[GGA-PBE] HfZrSe4 (I-4m2), +3% uniaxial strain along [001]: volume = 27.8 Å³ per atom
[GGA-PBEsol] TiCd (No. 221): volume = 18.0 Å³ per atom [experiment: TiCd (P4/nmm): volume = 18.88 Å³/atom (diffraction)]